## LiI [P-3m1], +0.5% uniaxial strain along [1-100]
HSE06+D3 results
remark: without LO-TO splitting
top optical phonon: 289 cm-1
experiment: LiI (Fm-3m): highest zone-centre phonon = 144 cm⁻¹ (film, far-infrared transmission)